First-principles data

1. Pb2SSe (R-3m): HSE06 calculated VBM–CBM gap 0.72 eV; vs lab value: PbS0.5Se0.5 (alloy, Fm-3m): band gap = 0.33 eV (300 K)
2. germanium (Ge), (111)-oriented surface, 13.3 Å layer with hydrogen surface passivation: LDA surface energy γ relative to the bulk crystal and gas-phase H2 0.168 J m-2
3. Si2N2O, (110) film, about 14 Å thick, with Sb for the outermost N: HSE06@PBE VBM depth below vacuum 5.34 eV
4. NbSiC2 (P3m1): PBE electronic DOS in a window of about ±0.4 eV centered on the Fermi energy 0.366 states/eV per atom